Simulation summary

Calculations on KV4O10 [Cmcm] with r2SCAN+U, harmonic (remark: without LO-TO splitting) yield a highest optical phonon frequency at Γ of 1079 cm^-1.

With PET-MAD, harmonic, on a structure that the potential relaxed and DFT didn't, we obtain for rock-salt BaO [Fm-3m] (remark: without LO-TO splitting) a highest optical phonon frequency at Γ of 121 cm^-1. In the lab, it shows a highest zone-centre phonon of 146 cm⁻¹ (infrared TO mode).